cotunnite-type PbBr2 (space group Pnma) by DFT-r2SCAN -> ρ 6.44 g/cm³, cohesive energy per atom 2.89 eV atom⁻¹; vs measured: density 6.66 g/cm³, cohesive energy 166.3 kcal/mol
orthorhombic EuZrS3 (space group Pnma, No. 62) by DFT-r2SCAN -> V/N 22 Å^3/atom; vs measured: volume 22.28 Å³/atom (296 K, diffraction)